{"compound": "RbKSb₂O₆", "space_group": "P4/mmm, no. 123", "method": "MACE-MPA-0 (machine-learned potential)", "average volume per atom [Å^3/atom]": 13.4}
{"compound": "Ca₂TiZrO₆", "space_group": "P4/mcc, no. 124", "method": "SevenNet-l3i5 (machine-learned potential)", "average volume per atom [Å^3/atom]": 12.6}
{"compound": "NbSSe", "space_group": "P3̄m1, no. 164", "method": "GFN1-xTB (tight binding)", "average volume per atom [Å^3/atom]": 17.0}
{"compound": "Sr₂TiPbO₆", "space_group": "Fm3̄m, no. 225", "method": "DFT (PBEsol)", "average volume per atom [Å^3/atom]": 13.4}
{"compound": "β-PbF₂", "method": "DFT (PBE)", "average volume per atom [Å^3/atom]": 18.0, "measured": "volume = 18.02 Å³/atom (diffraction)"}
{"compound": "SiC", "space_group": "P3m1, no. 156", "system": "(0001) biaxial strain, ε = -0.75%", "method": "PET-OMat-S (machine-learned potential)", "average volume per atom [Å^3/atom]": 10.3, "measured": "unstrained SiC (24-layer polytype, R3m): volume = 10.37 Å³/atom (diffraction)"}
{"compound": "CsCl-type RhIn", "space_group": "Pm3̄m, no. 221", "method": "r2SCAN meta-GGA", "average volume per atom [Å^3/atom]": 16.5, "measured": "volume = 16.32 Å³/atom (diffraction)"}
{"compound": "Zr₂Ti₄NbN₇", "space_group": "R3̄m, no. 166", "system": "under an applied pressure of 6 GPa", "method": "PET-MAD-S 1.6 (machine-learned potential)", "average volume per atom [Å^3/atom]": 10.2}